DFT results

Within PET-OMAD-S (machine-learned potential), In2Ag3Au3Sb2 (P21/m) (2 + 2 superlattice) (remark: doubtful: it relaxed to a cell whose proportions differ from the given one's by over 8%) is found to have a V/N of 20.3 Å^3/atom.
Within MACE-MPA-0 (machine-learned potential), Ag2AuPt (R3m) is found to have an elastic stiffness coefficient c44 of 26.16 GPa, a Poisson's ratio (Hill) of 0.371, a longitudinal sound velocity vl (polycrystalline) of 3.465 km/s, a transverse elastic wave velocity in the polycrystal of 1.567 km/s and a Debye characteristic temperature from elastic data of 204.0 K.
Within DFT-r2SCAN, RhIn2 (P4/mmm) is found to have a V/N of 21.2 Å^3/atom.
Sn2Ir2Mg (Pmmn) was studied in LDA (VWN), where its DOS near EF (about ±0.4 eV) equals 0.413 states/eV per atom.
PdTa (P4/nmm) was studied in DFT-HSE06, where its V/N equals 16.3 Å^3/atom.
Experiment gives Fe2MnSi (Fm-3m) a saturation moment per atom of 0.525 μB (magnetization). Fe2MnSi (P4/mmm) was studied in TM, where its magnetic moment equals 1.38 μ_B/atom.
As measured, BaO (Fm-3m) has a bulk modulus of 70.7 GPa (298 K, adiabatic). NiAs-type BaO (P6_3/mmc) was studied in WC, where its bulk modulus B equals 80 GPa.
Within WC, Cd2Ag2ScLaP4 (P3m1) (2/2 superlattice) is found to have a theoretical Eg of 0.47 eV.
Within DFT-r2SCAN, SnCuNiCo (Amm2) (1/1 superlattice) (remark: doubtful: it includes the strain energy of another functional's geometry) is found to have a formation energy of 0.07 eV atom⁻¹.
Within PBEsol+DMFT, CaCu2O3 (Pmmn) is found to have a theoretical Eg of 1.89 eV.
Within SevenNet-l3i5 (machine-learned potential), Sn2Co4CuMn (P4/mmm) (2/2 superlattice) is found to have a V/N of 13.5 Å^3/atom.
Within DFT-PBEsol, Rh3Ir3Hf4 (Cmme) (2/2 superlattice) is found to have a DOS near EF (about ±0.4 eV) of 0.675 states/eV per atom.
Within DFT-r2SCAN, Ag2Sb2TeSe (P2_1/c) (2/2 superlattice) is found to have a mean interatomic distance between tellurium and its 4 nearest neighbouring atoms of 2.772 Å and a mean interatomic distance between selenium and its 4 nearest neighbouring atoms of 2.633 Å.
Within revTPSS, V5Ta (P-3m1) is found to have a DOS near EF (about ±0.4 eV) of 1.588 states/eV per atom.
Within PET-OMat-S (machine-learned potential), Ti3Ge (Cmcm) is found to have a frequency of the highest optical mode at Γ in the computed cell of 288.1 1/cm.
Within DFT-PBEsol, AlCoMn2Sc2 (C2/m) is found to have a formation energy of -0.29 eV atom⁻¹.